DFT results

According to DFT (PBE), MoCr₂Si₆ in C222 ((001) biaxial strain, ε = -2.4%) has a volume per atom of 12.1 Å^3/atom.
At the CHGNet 0.3.0 (machine-learned potential) level, a sheet of WSSe (+1.5% biaxial strain in its plane) shows a total energy per atom referenced to zero strain of 5.367 meV atom⁻¹ and a mean in-plane 2D stress (positive = tensile) of 1.848 N/m.
According to r2SCAN meta-GGA, MgCoO₂ in P3m1 (remark: not the ground state; doubtful: it includes the strain energy of another functional's geometry) has an E_form of -2.02 eV atom⁻¹.
According to SevenNet-0 (machine-learned potential), W₃GeV₅ in Fmm2 (remark: without LO-TO splitting) has a highest Γ-point phonon frequency of 226 cm⁻¹.
At the r2SCAN meta-GGA level, CuAuAg₆In₄ in Cm (remark: doubtful: it includes the strain energy of another functional's geometry) shows an E_form of -0.04 eV atom⁻¹.
According to DFT (PBE), Mg₆CdZnO₈ in C2/m (uniaxially strained by +1.5% along [100]) has a distance from zinc to the furthest atom in its first coordination sphere of 2.304 Å and a mean ε_trans of -0.304 %.
At the rev-vdW-DF2 level, cubic SrTiO3 in Pm-3m (+1% uniaxial strain along [111]) shows a computed smallest valence-to-conduction band gap at the same k-point of 2.126 eV. In experiments on unstrained SrTiO3 (cubic perovskite, Pm-3m), the smallest direct gap is 3.75 eV (Γ-Γ).
At the DFT (PBEsol) level, Rb2PbCl6 in Fm-3m shows a bulk elastic modulus of 13 GPa.
At the DFT-LDA level, CdCl2-type NiCl2 in R-3m (-2% biaxial strain in the (0001) plane) shows a mh* (harmonic average over directions) of 1.163 m₀ and a highest spin magnetic moment among all atomic sites of 1.407 μ_B. As measured, unstrained NiCl2 (R-3m) has an ordered moment of 2.11 μB (for Ni).
At the DFT-LDA level, Mg₈S₃Se₃Te₂ in P3m1 shows an average electron effective mass of 0.21 m₀.
At the DFT (PBE) level, La₂YScO₆ in P3m1 shows a mh* (harmonic average over directions) of 2.685 m₀.
At the rev-vdW-DF2 level, VNbTe4 in P-6m2 (at 4 GPa) shows a magnetic moment of 0.12 μB per atom.